DFT results

According to PBEsol0, GeSnO4 (Pmn21) has a calculated energy gap of 3.79 eV. At the PBE+D3(BJ) level, WTi2ReS8 (tungsten titanium rhenium sulfide) (P-6m2) (ε_biax = +1.6% in the (0001) plane, all other strains zero) shows a calculated energy gap of 0.00 eV. Measurements on ZnS (sphalerite, F-43m) find a band gap of 3.8 eV (p-type). According to HSE06@PBE, ZnS (P63mc) (started as P63mc (form 1)) has a calculated energy gap of 3.41 eV. In experiments on unstrained GaN (2H, P63mc), the band gap is 3.4 eV. According to PBE0@PBE, hexagonal GaN (biaxial ε∥ = +1.5%, (0001) plane) has a calculated energy gap of 3.37 eV. In experiments on In0.5Ga0.5N (alloy, wurtzite, P63mc), the band gap is 1.75 eV (film, 295 K, optical absorption). According to GW (G₀W₀@PBE), InGaN2 (indium gallium nitride) (R3m) has a calculated energy gap of 0.81 eV. According to DFT (PBEsol), LuVS4 (lutetium vanadium sulfide) (I41/amd) (ε_[110] = -3%, uniaxial) has a calculated energy gap of 0.51 eV. Experiment gives SnO2 (tetragonal) a band gap of 3.6 eV (bulk value). According to DFT (PBEsol), SnO2 (tin oxide) (P42/nmc) has a calculated energy gap of 0.66 eV. At the DFT (PBEsol) level, intermetallic LiNi3Cu3Sn (Amm2) (ε_biax = -2.4% in the (100) plane, all other strains zero) shows a calculated energy gap of 0.00 eV. At the DFT (PBEsol) level, In2GaBN4 (P3m1) shows a calculated energy gap of 0.16 eV. At the GW (G₀W₀@PBE) level, GeSi2O6 (C2) shows a calculated energy gap of 7.83 eV. According to WC, rhombohedral PbZrO3 (R3m) has a calculated energy gap of 2.85 eV. At the HSE06@PBE level, Se3Cl2 (P21/c) (+2.4% uniaxial deformation along [100], cell otherwise fixed) shows a calculated energy gap of 2.38 eV. At the DFT (PBE) level, HfZr2GeO8 (P-4m2) shows a calculated energy gap of 1.01 eV. At the rev-vdW-DF2 level, CdZnTe2 (cadmium zinc telluride) (P3m1) (-3% uniaxial deformation along [11-20], cell otherwise fixed) shows a calculated energy gap of 0.43 eV. At the DFT (r2SCAN) level, Zr2Se3S (Cm) shows a calculated energy gap of 0.45 eV. As measured, Ga2PAs (alloy, F-43m) has a band gap of 2.0 eV (300 K). According to GW (G₀W₀@PBE), CuAu-ordered Ga2PAs (P-4m2) has a calculated energy gap of 1.69 eV.